DFT results

DFT-PBEsol predicts that monoclinic TaNb$_{5}$As$_{3}$P$_{3}$ in No. 8 has a ΔE$_{f}$ of -0.90 eV atom⁻¹. DFT (r2SCAN) predicts that orthorhombic Ca$_{2}$MgCdF$_{8}$ in No. 25 (remark: doubtful: it includes the strain energy of another functional's geometry) has a ΔE$_{f}$ of -3.65 eV atom⁻¹. DFT (LDA) predicts that monoclinic Si$_{2}$CO$_{6}$ in No. 5 (remark: doubtful: it includes the strain energy of another functional's geometry) has a ΔE$_{f}$ of -2.42 eV atom⁻¹. DFT-PBE predicts that rhombohedral ScAlO$_{3}$ in No. 161 (remark: doubtful: it includes the strain energy of another functional's geometry) has a ΔE$_{f}$ of -3.23 eV atom⁻¹. r²SCAN+D3(BJ) gives LiBiCl4 in C2/m (remark: doubtful: it includes the strain energy of another functional's geometry) a ΔE$_{f}$ of -1.47 eV atom⁻¹. WC gives ScBiO2S in Cmcm (remark: doubtful: it includes the strain energy of another functional's geometry) a ΔE$_{f}$ of -1.97 eV atom⁻¹. DFT-PBE predicts that K4HgP2 in R-3m (remark: doubtful: it includes the strain energy of another functional's geometry) has a ΔE$_{f}$ of -0.38 eV atom⁻¹. revTPSS predicts that spinel CdIn$_{2}$S$_{4}$ (remark: doubtful: it includes the strain energy of another functional's geometry) has a ΔE$_{f}$ of -0.61 eV atom⁻¹. SCAN gives monoclinic TiNb$_{2}$TaO$_{8}$ in No. 6 (remark: doubtful: it includes the strain energy of another functional's geometry) a ΔE$_{f}$ of -2.98 eV atom⁻¹. DFT-PBE gives InGa5As2PSb3 in Cm a ΔE$_{f}$ of -0.22 eV atom⁻¹. PET-MAD-S 1.6 (machine-learned potential) predicts that monoclinic Li$_{3}$Cd$_{3}$Ag$_{6}$Sn$_{4}$ in No. 8 has a ΔE$_{f}$ of -0.11 eV atom⁻¹. DFT (LDA) predicts that a 2D sheet of monoclinic PdTa$_{2}$S$_{5}$Se in No. 8 (1-layer) has a ΔE$_{f}$ of -0.96 eV atom⁻¹. PET-OMat-S (machine-learned potential) predicts that rhombohedral Cr$_{2}$Te$_{3}$ in No. 148 has a ΔE$_{f}$ of -0.21 eV atom⁻¹. DFT (r2SCAN) gives tetragonal MoGeSi in No. 107 (remark: doubtful: it includes the strain energy of another functional's geometry) a ΔE$_{f}$ of -0.26 eV atom⁻¹. RPBE gives monoclinic Sc$_{2}$Ti$_{2}$O$_{7}$ in No. 12 (remark: doubtful: it includes the strain energy of another functional's geometry) a ΔE$_{f}$ of -3.12 eV atom⁻¹. MACE-MPA-0 (machine-learned potential) predicts that hexagonal CsBa$_{2}$ in No. 194 has a ΔE$_{f}$ of 0.18 eV atom⁻¹. DFT (LDA) gives HP3-SiS$_{2}$ a ΔE$_{f}$ of -0.75 eV atom⁻¹. When SiS2 (Ibam) is measured, the formation enthalpy is -250.6 kJ/mol (298 K). DFT-PBEsol predicts that monoclinic TiSe$_{2}$O$_{6}$ in No. 14 has a ΔE$_{f}$ of -1.61 eV atom⁻¹. MACE-MPA-0 (machine-learned potential) predicts that orthorhombic Hf$_{2}$Zr$_{4}$TiNbO$_{16}$ in No. 44 has a ΔE$_{f}$ of -3.39 eV atom⁻¹. DFT-PBE gives orthorhombic WCrSi$_{4}$ in No. 65 a ΔE$_{f}$ of -0.32 eV atom⁻¹. SevenNet-l3i5 (machine-learned potential) gives Ga7Te10 in R32 a ΔE$_{f}$ of -0.34 eV atom⁻¹. As measured, it has a formation enthalpy of -958 kJ/mol, or -0.584 eV per atom (relying on a tabulated enthalpy of Ga₂Te₃, at 298 K, by the electromotive force method). SevenNet-l3i5 (machine-learned potential) gives hexagonal Nb$_{3}$CN$_{2}$ in No. 187 a ΔE$_{f}$ of -0.74 eV atom⁻¹. DFT-PBEsol predicts that orthorhombic Cs$_{3}$Rb$_{3}$Au$_{2}$Ge$_{8}$ in No. 25 has a ΔE$_{f}$ of -0.27 eV atom⁻¹. DFT (LDA) predicts that a 2D sheet of monoclinic TaWSe$_{4}$ in No. 12 (1-layer) (remark: doubtful: it includes the strain energy of another functional's geometry) has a ΔE$_{f}$ of -0.58 eV atom⁻¹.